Calculated properties

yuanjiangite (AuSn), biaxially strained by +2% in the (11-20) plane by DFT (PBE) -> volume 24.2 A^3/atom; vs experiment: unstrained AuSn (P63/mmc): volume = 22.35 Å³/atom (diffraction)
TaTi$_{2}$C$_{2}$N [P-3m1, trigonal] by PET-OMat-S (machine-learned potential) -> formation enthalpy -1.14 eV atom⁻¹
YNi2B2C [I4/mmm] by DFT (PBEsol) -> ab-plane electron-phonon resistivity at 300 K 26.52 μΩ·cm, c-axis ρ$_{e}$-ph at 300 K 37.51 μΩ·cm, e-ph coupling constant 0.592, electronic MFP λ$_{e}$ (T = 300 K) 4.252 nm; vs experiment: resistivity = 36 μΩ cm (single crystal, 300 K)
GaBP$_{2}$ [P3m1, trigonal] by DFT (PBE) -> calculated E$_{g}$ (direct) 0.869 eV
Li$_{8}$TeS$_{3}$ [Pm-3m, cubic] by r²SCAN+D3(BJ) (remark: doubtful: it includes the strain energy of another functional's geometry) -> energy relative to the composition-weighted average of Li$_{2}$S and Li$_{2}$Te in their Fm-3m forms 38.03 meV per atom
Cd$_{2}$SeS [Cm, monoclinic] by Stillinger-Weber (force field) -> energy relative to the composition-weighted average of CdSe and CdS in their P63mc forms 5.616 meV per atom
Al$_{2}$Ti [Immm, orthorhombic] by rVV10 -> volume 16.3 A^3/atom; vs experiment: Al2Ti (Cmmm): volume = 16.09 Å³/atom (diffraction)
hexagonal WC [P-6m2], +2% biaxial strain in the (0001) plane by SevenNet-0 (machine-learned potential) (remark: without LO-TO splitting) -> ω$_{max}$(Γ) 443 1/cm
CsNaF2 [P4/mmm] by DFT (PBEsol) -> calculated band-gap energy 3.95 eV
WC-type TaC [P-6m2] by PET-OMAD-S (machine-learned potential) -> c$_{44}$ 96.47 GPa, Hill-averaged Poisson ratio 0.295, longitudinal sound speed in the polycrystalline material 5.592 km s⁻¹, polycrystalline transverse sound velocity 3.015 km s⁻¹, Debye temperature from elastic constants 446.3 K; vs experiment: TaC (Fm-3m): Poisson's ratio = 0.24 (298 K); TaC (phase not stated): Debye temperature = 489 K (powder, 7 to 273 K, bulk particles about 300 nm in size, X-ray diffraction)
rocksalt LaAs by PET-OMAD-S (machine-learned potential) -> shear modulus (VRH average) 17.24 GPa, Young's modulus (Voigt–Reuss–Hill average) 48.19 GPa, c$_{11}$ 160.6 GPa, c$_{12}$ 37.47 GPa, c$_{44}$ 4.50 GPa, maximum phonon frequency at Γ (simulation cell) 122.5 1/cm
La$_{3}$Cd$_{2}$Hg [P-3m1, trigonal] by DFT (PBEsol) -> formation enthalpy -0.39 eV atom⁻¹